According to PBE force theorem, Monte Carlo, Mn2Ni4GaGe (R-3m) (transition: Curie) has a Curie temperature by the force theorem of 492 K. At the DFT-r2SCAN level, Na$_2$S (P4$_2$/mmc) shows a magnetic moment of 0.00 μB per atom. When YCo5 (P6/mmm) is measured, the density is 7.6 g/cm³ (X-ray density). According to DFT-r2SCAN, YCo5 (P6/mmm) has a density of 7.72 g/cm³, an energy above competing phases of 24 meV/atom, a cohesive energy of 4.70 eV/atom and a states at Fermi level of 1.35 per eV per atom. According to PBEsol+DMFT at 600 K with a fixed double counting, paramagnetic, GaNiCo$_2$ (I4/mmm) (double counting: fixed, kelvin: 600) has a paramagnet's gap by DMFT of 0.0 eV, a mass enhancement by DMFT of 2.2, an electronic heat capacity coefficient γ by DMFT, per formula unit of 53.3 mJ/(mol K²), a paramagnet's largest lasting local moment along one axis by DMFT of 0.8 μB and a largest instantaneous local moment along one axis by DMFT of 1.59 μB. According to r2SCAN+U, CoKF$_4$ (P2$_1$/m) has a density of 3.06 g/cm³. At the DFT-r2SCAN level, BiMn$_2$Sb (P$\bar{6}$m2) shows a self-consistent anisotropy field in r2SCAN of 6.2 T and a self-consistent bound on the energy product in r2SCAN of 190 kJ/m³. At the DFT-r2SCAN level, WNaAsO$_6$ (P312) shows a density of 5.62 g/cm³, an energy above competing phases of 79 meV/atom and a cohesive energy of 5.08 eV/atom. According to DFT-r2SCAN, AcF3 (P63/m) has a magnetic moment of 0.00 μB per atom. At the DFT-r2SCAN level, MnMoP$_2$ (P6$_3$/mmc) (spin-restricted) shows a volume of 13.2 Å³ per atom. At the r2SCAN+rVV10 level, NaNbAs$_2$O$_8$ (C2/m) shows a shear modulus of 32.3 GPa and a Young's modulus of 78.4 GPa. At the r2SCAN+rVV10 level, GaLiBr$_3$ (P2$_1$/m) shows a calculated least direct gap of 3.61 eV. At the PBEsol+DMFT at 600 K with a fixed double counting, paramagnetic level, CoLaH$_5$ (Immm) (double counting: fixed, kelvin: 600) shows a paramagnet's gap by DMFT of 0.0 eV, a mass enhancement by DMFT of 1.7, an electronic heat capacity coefficient γ by DMFT, per formula unit of 3.5 mJ/(mol K²), a paramagnet's largest lasting local moment along one axis by DMFT of 0.3 μB and a largest instantaneous local moment along one axis by DMFT of 1.32 μB. According to DFT-r2SCAN, YCuMn2O6 (Pmn21) has a calculated band gap of 0.00 eV. According to r2SCAN+U, CoPa2O6 (I4/mmm) has a volume of 12.3 Å³ per atom. According to DFT-PBE, Ga$_2$Co$_2$Mn (P$\bar{3}$m1) has a formation energy of -0.10 eV per atom. When HgI2 (P42/nmc) is measured, the volume is 39.46 Å³/atom (diffraction). According to r2SCAN+D4, α-HgI$_2$ (P4$_2$/nmc) has a volume of 41.3 Å³ per atom. According to r2SCAN with independent particles and HSE06's gap, at 589 nm, EuSO$_4$ (I4$_1$/a) (gap: HSE06, wavelength: 589, thickness: 500) has a refractive index at 589 nm, if that lies below the direct gap of 1.76 and a birefringence at 589 nm, if that lies below the direct gap of 0.010. According to DFT-r2SCAN, MnNi2Be2 (P4mm) has a volume of 9.7 Å³ per atom. According to r2SCAN+D4, GeAs (P$\bar{4}$) has a volume of 23.1 Å³ per atom. According to DFT-r2SCAN, NbUCsO$_6$ (P2$_1$/c) has a formation energy of -3.03 eV per atom. According to DFT-r2SCAN, WNa$_2$O$_4$ (Fddd) has a magnetic moment of 0.00 μB per atom. At the r2SCAN+D4 level, AuAgF$_8$ (P$\bar{1}$) shows a calculated least direct gap of 1.54 eV. At the DFT-r2SCAN level, CuLiF$_6$ (Fm$\bar{3}$m) (spin-restricted) shows a density of 2.88 g/cm³ and a cohesive energy of 2.84 eV/atom. According to DFT-r2SCAN, AgTeS (Cc) has a density of 5.57 g/cm³, an energy above competing phases of 61 meV/atom and a cohesive energy of 2.71 eV/atom. According to r2SCAN+rVV10, Mo$_5$Cs$_3$S$_{10}$F$_3$ (P$\bar{1}$) has a formation energy of -1.50 eV per atom. According to DFT-HSE06, BiOF (Pbcm) has a magnetic moment of 0.00 μB per atom. According to DFT-r2SCAN, Cu$_5$Rb$_4$O$_{10}$ (C2/m) has a largest atomic moment of 0.09 μB, a magnetisation of 0.04 T, a size of the spin polarisation at Fermi level of 98 % and a lead of parallel spins over the best other order of 8 meV per magnetic atom. At the DFT-PBE level, rhombohedral In$_2$ZnS$_4$ shows a formation energy of -0.58 eV per atom. According to r2SCAN+rVV10, TeBr$_2$Cl$_2$ (I$\bar{4}$2m) has a magnetic moment of 0.00 μB per atom. At the DFT-r2SCAN level, Pd$_2$RhTi$_3$Si$_3$ (Amm2) shows a density of 6.87 g/cm³, an energy above competing phases of 38 meV/atom, a cohesive energy of 5.52 eV/atom and a states at Fermi level of 0.69 per eV per atom. At the r2SCAN+U level, RuCoLa$_2$O$_6$ (R$\bar{3}$) shows a calculated least direct gap of 0.64 eV. At the DFT-r2SCAN level, U$_6$C$_5$As$_3$ (C2/m) shows a volume of 18.4 Å³ per atom.